First-principles data

| formula | space group | method | remark | result | experiment |
|---|---|---|---|---|---|
| chalcopyrite magnesium silicon nitride | I-42d, tetragonal | HSE06 | - | theoretical VBM–CBM gap 4.72 eV | MgSiN2 (wurtzite-type superstructure, orthorhombic, Pna21): band gap = 5.6 eV (powder, X-ray absorption and emission spectroscopy) |
| gamma-Cu₃Sn | - | LDA | - | formation energy from the elements 0.05 eV per atom | Cu3Sn (ε): formation enthalpy = -31 kJ/mol (298 K) |
| rhombohedral NaHF₂ (sodium hydrogen fluoride) | R-3m, rhombohedral | PBE+D3(BJ) | doubtful | lowest zone-center optical phonon frequency (negative if imaginary) 158.1 1/cm | - |
| Sc2InGaO6 | R3 | r2SCAN | doubtful | hole effective mass (harmonic mean over directions) 2.233 m0 | - |